zinc-blende InSb (F4̄3m), +0.8% biaxial strain in the (110) plane by PBEsol => volume 34.6 A^3/atom; vs measured: unstrained InSb (F-43m): volume = 33.85 Å³/atom (diffraction)
cubic Ti₃SnC (Pm3̄m) by LDA => enthalpy of formation -0.67 eV per atom
tetragonal TaAg₆Sb (P4/mmm) by PBEsol => B_0 117 GPa
hexagonal MoZrN₂ (P6̄m2) by r2SCAN => calculated band gap 0.00 eV
K2AcBiS4 (P2/m) by PBEsol (remark: doubtful) => electron effective mass 0.40 m0
Ta2MoO8 (Cmm2), +6.75% shear strain between [010] and [001] by HSE06@PBE (remark: doubtful: the cells may differ in a second way, such as a distortion that only some of them made, so their differences needn't come from the stated change) => calculated minimum vertical band gap 3.219 eV
tetragonal HfAu₂ (I4/mmm) by PET-OMAD-S (machine-learned potential) => enthalpy of formation -0.62 eV per atom
pyrite-type GeO₂ by PET-OMat-S (machine-learned potential) => longitudinal sound velocity v_l (polycrystalline) 8.065 km/s, polycrystalline transverse sound velocity 4.664 km/s, Θ_D (elastic) 740.2 K; vs measured: GeO2 (amorphous): Debye temperature = 309 K (low-temperature limit); GeO2 (rutile, P42/mnm): longitudinal speed of sound = 8.56 km/s (293 K, Hill average of single-crystal elastic constants, ultrasonic pulse), transverse speed of sound = 4.9 km/s (298 K)
β-CuCNS (R3m), -0.8% uniaxial strain along [11-20] by PBEsol => volume 16.6 A^3/atom; vs measured: unstrained CuCNS (Pbca): volume = 16.53 Å³/atom (diffraction)
Ca7As3O2 (I4/mmm) by PBEsol => enthalpy of formation -1.73 eV per atom
tetragonal Ba₄SbTe₂I (I4/mmm) by LDA (remark: doubtful) => electron effective mass 0.28 m0
tetragonal ScMn₂In₄ (I4/mmm) by r2SCAN => second-order elastic constant C13 29.56 GPa, second-order elastic constant C33 97.38 GPa, second-order elastic constant C44 29.40 GPa, maximum site-projected spin moment 3.904 μ_B, Poisson's ratio (Voigt–Reuss–Hill average) 0.291, longitudinal sound velocity v_l (polycrystalline) 3.711 km/s
tetragonal Ru₄Ni₅ (I4/mmm), on the lattice of Ru4Ir5 by PBEsol => calculated band gap 0.00 eV
rhombohedral RbBrI₆ (R3̄m) by r2SCAN => electron effective mass 0.29 m0
InGaN2 (P-3m1), on the lattice of InAlN2 by r2SCAN => calculated band gap 0.94 eV; vs measured: In0.5Ga0.5N (alloy, wurtzite, P63mc): band gap = 1.75 eV (film, 295 K, optical absorption)
orthorhombic VAsSiO (Pmma) by SOGGA11 => electronic density of states near the Fermi level (within about 0.2 eV) 0.562 states/eV per atom, spin polarization around the Fermi energy 20.45 %, maximum site-projected spin moment 1.250 μ_B
TaAg3 (I4/mmm), on the lattice of TaPd3 by r2SCAN => B_0 264 GPa
trigonal MgRhF₆ (P3̄) by HSE06 => net magnetization 0.12 μ_B/atom
Ti3S4SeTe (P3m1) by PBEsol => electronic density of states near the Fermi level (within about 0.2 eV) 0.335 states/eV per atom
monoclinic In₃GaAl₂As₆ (Cm) by TPSS => lowest photon energy hν with α ≥ 10 μm⁻¹ 1.794 eV, reflectance at 589 nm 40.88 %, index of refraction at 589 nm 4.231, imaginary part of the refractive index at 589 nm 1.123, index of refraction at 193 nm 1.055, imaginary part of the refractive index at 193 nm 2.423
tetragonal CoNi₂Li (P4/mmm) by PBEsol => enthalpy of formation 0.05 eV per atom
rhombohedral Eu₄MgIn₃ (R3̄m) by PET-OMat-S (machine-learned potential) => min. optical phonon freq. at Γ (imag. as negative) 44.55 cm^-1
rhombohedral NaBrF₆ (R3̄m) by PBEsol => enthalpy of formation -1.50 eV per atom
monoclinic BaSrGe₂Se₄ (P2/m) by PET-MAD-S 1.6 (machine-learned potential) => min. optical phonon freq. at Γ (imag. as negative) -63.39 cm^-1